Calculated properties

HSE06 run on baddeleyite-type TaNO, +0.75% shear strain between [001] and [010] finished: theoretical smallest direct gap = 3.391 eV, energy relative to the unstrained cell = 0.224 meV/atom, shear stress = 0.901 GPa; vs observed: unstrained TaNO (P21/c): smallest direct gap 2.67 eV (powder, optical)
PET-MAD-S 1.6 (machine-learned potential) run on tetragonal ScSiGeTaO8 (space group I-4m2), +1.6% biaxial strain in the (001) plane finished: energy relative to the unstrained cell = 6.218 meV/atom, mean in-plane stress, positive in tension = 5.619 GPa
GW (G0W0@r2SCAN) run on tetragonal Sr3PbS4 (space group P4/mmm) finished: theoretical band gap = 2.27 eV
PBEsol run on cubic double perovskite ScPb2TaO6 finished: theoretical smallest direct gap = 2.475 eV
PBEsol run on rhombohedral Sr2AsCl (space group R-3m) finished: bulk modulus = 31 GPa
HSE06 run on cubic ZrMnCoSn (space group F-43m) (remark: without LO-TO splitting) finished: highest zone-center phonon = 263 cm⁻¹
N12 run on trigonal K2SrMnV2O8 (space group P-3m1) finished: theoretical band gap = 1.58 eV
r2SCAN run on monoclinic CaNb2Se6 (space group C2/m) finished: volume = 28.2 Å³ per atom
GW (G0W0@r2SCAN) run on LaAlSe2 (space group Cm), at 6 GPa (remark: doubtful) finished: theoretical band gap = 0.89 eV
PBEsol run on tetragonal TaNi7 (space group I4/mmm) finished: density = 11.04 g/cm³, mean distance to the nearest neighbour = 2.463 Å, lattice constant a = 3.570 Å, lattice constant c = 13.97 Å, mean distance from the Ni site to its 12 nearest neighbours = 2.503 Å
HSE06 run on tetragonal Ba4CdO5 (space group I4/m) finished: theoretical smallest direct gap = 3.481 eV
PBEsol run on orthorhombic Ca2Ir2In (space group Immm) finished: formation energy = -0.43 eV per atom
G0W0+BSE run on hexagonal CsRbLa2O4 (space group P-6m2) finished: refractive index at 589 nm with excitons = 1.998
r2SCAN run on monoclinic Mo5Cr (space group C2/m) finished: volume = 15.0 Å³ per atom
GW (G0W0@r2SCAN) run on monoclinic RuO4 (space group C2/c), at 2 GPa finished: theoretical smallest direct gap = 5.145 eV
HSE06 run on Cd2Hg2ZnSe3S2 (space group Cm), +2% biaxial strain in the (100) plane finished: lattice constant a = 13.99 Å, lattice constant b = 4.279 Å, lattice constant c = 10.56 Å, density = 6.101 g/cm³, mean distance to the nearest neighbour = 2.542 Å, shortest distance from Hg to its first shell of neighbours = 2.574 Å
PBEsol run on zircon GdVO4, +1% uniaxial strain along [110] (remark: doubtful) finished: hole mass (harmonic mean over directions) = 5.415 m_e
PBEsol run on monoclinic ScLu5N6 (space group C2/m) finished: mean distance from the Sc site to its 6 nearest neighbours = 2.302 Å
r2SCAN run on Ni4Au3 (space group I4/mmm) (remark: doubtful) finished: volume = 13.6 Å³ per atom
revTPSS run on rhombohedral Ti2InN (space group R3m) finished: density of states within about 0.2 eV of the Fermi level = 0.568 states/eV per atom, mean Fermi velocity = 2.704 10⁵ m/s
rSCAN run on Bi2RuAlO6 (space group R-3) (remark: doubtful: it includes the strain energy of another functional's geometry) finished: formation energy = -1.71 eV per atom
r2SCAN run on Na2Li2TiS2O2 (space group C2/m), at 8 GPa finished: median energy of the optical transitions = 4.776 eV
PBEsol run on orthorhombic tridymite (SiO2) (space group C222_1), -1% uniaxial strain along [100] finished: electron effective mass = 0.55 electron masses; vs observed: SiO2 (amorphous): electron mass 0.5 m_e (film, tunnelling effective mass, thermally grown thin oxide, Fowler-Nordheim tunnelling)
r2SCAN run on tetragonal PbCd4S3Te2 (space group I4/mmm) finished: formation energy = -0.52 eV per atom
r2SCAN+D3(BJ) run on monoclinic C5H5Cl3Ti (space group P2_1/m), at 2 GPa finished: theoretical smallest direct gap = 2.760 eV
PBEsol run on tetragonal ordered Si0.5Ge0.5S2 (space group I-4) finished: volume = 22.5 Å³ per atom
HSE06 run on tetragonal Nb2MoAl (space group P4/mmm) (remark: doubtful: it includes the strain energy of another functional's geometry) finished: energy relative to the Fm-3m order = -74.62 meV/atom
TASK run on tetragonal Ga3Al2P2Sb3 (space group I-4m2) finished: electron effective mass = 0.15 electron masses
HSE06 run on monoclinic KO3I (space group P2_1/m) finished: theoretical smallest direct gap = 4.168 eV; vs observed: KO3I (P1): optical gap 4.02 eV (single crystal, 298 K, optical absorption edge)
HSE06 run on tetragonal GdCoPb5 (space group P4/mmm), +2% biaxial strain in the (001) plane finished: density of states within about 0.2 eV of the Fermi level = 0.463 states/eV per atom, spin polarisation near the Fermi level = -8.78 %, largest spin moment on one atom = 7.195 μB, energy relative to the unstrained cell = 3.777 meV/atom, mean in-plane stress, positive in tension = 0.893 GPa
SOGGA11 run on U2NiAgSn2 (space group P-6m2) (remark: doubtful) finished: formation energy = 0.15 eV per atom
r2SCAN run on Sr2CuZn2Sb3 (space group P63/mmc), at 2 GPa finished: lattice constant a = 4.475 Å, lattice constant c = 23.87 Å, density = 5.895 g/cm³, mean distance to the nearest neighbour = 2.810 Å, shortest distance from Zn to its first shell of neighbours = 2.683 Å, longest distance from Zn to its first shell of neighbours = 2.761 Å